DFT results

Task: estimate the revPBE+D3(BJ) result for a chlorine substitutional on oxygen in eitelite Na2MgC2O6 (substituted fraction x = 1/24).
Answer: net spin moment of the cell 1 μB and largest spin moment on one atom 0.171 μB

Q: What does PBEsol give for the (001) surface of NiO [Fm-3m] (10.2 Å film) (remark: not the ground state; doubtful)?
A: The density of states within about 0.2 eV of the Fermi level is 0.788 states/eV per atom, the spin polarisation near the Fermi level is -26.94 % and the largest spin moment on one atom is 1.071 μB.

Q: What does PBEsol give for the (100) surface plane of NiCu [C2/m, #12] (d_slab = 8.1 Å)?
A: The surface energy is 1.98 J/m2.

Task: estimate the MEAM (force field) result for Co2Ni [P-3m1, #164].
Answer: lowest optical phonon at the zone centre (negative if imaginary) 138.8 cm⁻¹

Task: estimate the WC result for Hf2SnSiO8 [I-4m2].
Answer: calculated widest gap near the Fermi level 3.486 eV and calculated gap between filled and empty levels 3.486 eV

Task: estimate the PET-MAD-S 1.6 (machine-learned potential) result for AgAuF4 [I4/mcm].
Answer: formation energy -1.29 eV/atom

Q: What does PBEsol give for a lead substitutional on gallium (next to 3 As and 1 Sb) in InGa2AsSb2 [P3m1, #156] (substituted fraction x = 1/8)?
A: The substitution energy is 0.74 eV.

Q: What does PBE give for a nitrogen substitutional on oxygen (next to 2 Zr) in PZT 50/50 [Pm, #6] (substituted fraction x = 1/18)?
A: The lattice constant a is 4.272 Å, the lattice constant b is 8.018 Å, the lattice constant c is 4.192 Å, the mean distance from the doped site to its 2 nearest neighbours is 2.229 Å and the change in volume per atom is 0.053 %.

Q: What does PBE give for a chlorine substitutional on sulfur (next to 1 Ta and 2 W) in a sheet of TaWS4 (4.17% Cl substitution)?
A: The height between the outermost atoms is 3.203 Å, the mean distance from the doped site to its 3 nearest neighbours is 2.529 Å and the change in area per atom is -0.029 %.

Task: estimate the PBE result for a neutral tellurium-on-bismuth antisite defect in a sheet of GeBi2Te4 (28-atom cell, chemical potentials of the pure elements).
Answer: formation energy 1.32 eV

Experiment gives SnS (Pnma) an ionisation energy of 4.71 eV (single crystal, 300 K, XPS).
Q: What does rVV10 give for the (010) surface plane of tin(II) sulfide [Pnma, #62] (d_slab = 6.0 Å)?
A: The ionization energy is 5.03 eV.

Q: What does WC give for a sheet of triarsenic acid [P-1, #2] (1L)?
A: The ionization energy is 7.74 eV.

Task: estimate the PBEsol result for the (11-20) surface plane of AlCo [P-6m2, #187] (d_slab = 6.8 Å).
Answer: net magnetic moment 0.34 μB/atom

Task: estimate the PBEsol result for K4PCl [R-3m].
Answer: lattice constant a 5.522 Å and lattice constant c 25.42 Å

Q: What does PET-OMat-S (machine-learned potential) give for the (100) surface plane of Cd2Hg2ZnS5 [Imm2, #44] (d_slab = 4.1 Å)?
A: The surface energy is 0.21 J/m2.

Q: What does PET-OMat-S+D3(BJ) (machine-learned potential) give for a bismuth substitutional on sulfur (site 2 of 2) in Mo2S2SeTe [P3m1, #156] (substituted fraction x = 1/8)?
A: The substitution energy is 1.96 eV.

Q: What does LDA give for a sheet of NbMoSe4 [Cm, #8] (1L)?
A: The work function is 5.74 eV.

Task: estimate the PBE result for InGaSb2 [P3m1, #156].
Answer: elastic constant C44 18.29 GPa, Poisson's ratio (Hill average) 0.267, Vickers hardness (empirical estimate) 3.292 GPa, longitudinal speed of sound in a polycrystal 3.581 km/s, transverse speed of sound in a polycrystal 2.020 km/s and elastic Debye temperature 208.0 K

Task: estimate the revPBE result for GaBP2 [Pmc21].
Answer: calculated band gap 0.29 eV

Q: What does PBE give for the (11-20) surface plane of iron palladium [R-3m, #166] (d_slab = 4.0 Å)?
A: The work function is 4.28 eV.

Q: What does LDA give for a neutral selenium-site vacancy (site 2 of 4) in TaMoSe4 [Cm, #8] (36 atoms per supercell)?
A: The density of states within about 0.4 eV of the Fermi level is 0.452 states/eV per atom.

As measured, NbNO (P21/c) has a band gap of 2.1 eV (film).
Q: What does LDA give for the (001) surface plane of baddeleyite-type NbNO (d_slab = 5.1 Å)?
A: The calculated band gap is 1.46 eV.

Q: What does r2SCAN give for a phosphorus substitutional on sulfur (next to 1 Zn) in Y4MgZnS8 [F-43m, #216] (6.25% P substitution)?
A: The net spin moment of the cell is 0.998 μB and the largest spin moment on one atom is 0.330 μB.

Q: What does MS2 give for RbTlCl3 [Fm-3m, #225] (remark: doubtful: it includes the strain energy of another functional's geometry)?
A: The formation energy is -1.33 eV/atom.

Q: What does r2SCAN give for CsKTl2O2 [P-1, #2]?
A: The density is 6.379 g/cm³, the mean distance to the nearest neighbour is 2.493 Å, the lattice constant a is 7.194 Å, the lattice constant b is 7.407 Å, the lattice constant c is 7.420 Å and the mean distance from K to its 3 nearest neighbours is 2.709 Å.

Task: estimate the PBEsol result for IrPd2NiGe2 [P4/nmm, #129].
Answer: elastic constant C33 307.4 GPa and elastic constant C44 25.27 GPa

Q: What does PBE give for the (11-20) surface of HfTiN2 [P-6m2] (7.6 Å film)?
A: The work function is 3.67 eV.

Task: estimate the PBE+D3(BJ) result for a germanium substitutional on antimony (site 5 of 5) in BiSb5Te6 [P3m1, #156] (6.67% Ge substitution) (remark: doubtful: the moment doesn't fit the electron count, so bands are partly filled on this k-mesh).
Answer: calculated gap between filled and empty levels 0.000 eV

Task: estimate the PET-MAD-S 1.6 (machine-learned potential) result for Ir2PdCuB2 [Cc, #9].
Answer: bulk modulus 220 GPa

Q: What does PW91 give for the (11-20) surface plane of In2PSb [R3m, #160] (d_slab = 4.4 Å)?
A: The electron affinity is 3.51 eV.

Measurements on Bi2Te3 (R-3m) find a volume of 33.95 Å³/atom (diffraction).
Q: What does CHGNet 0.3.0+D3(BJ) (machine-learned potential) give for rhombohedral bismuth(III) telluride?
A: The volume is 33.5 Å³/atom.

When AlN (F-43m) is measured, the static permittivity is 8.07 (film, from the ellipsometric dielectric function).
Q: What does PBE give for zinc blende aluminum nitride?
A: The static dielectric constant is 8.6.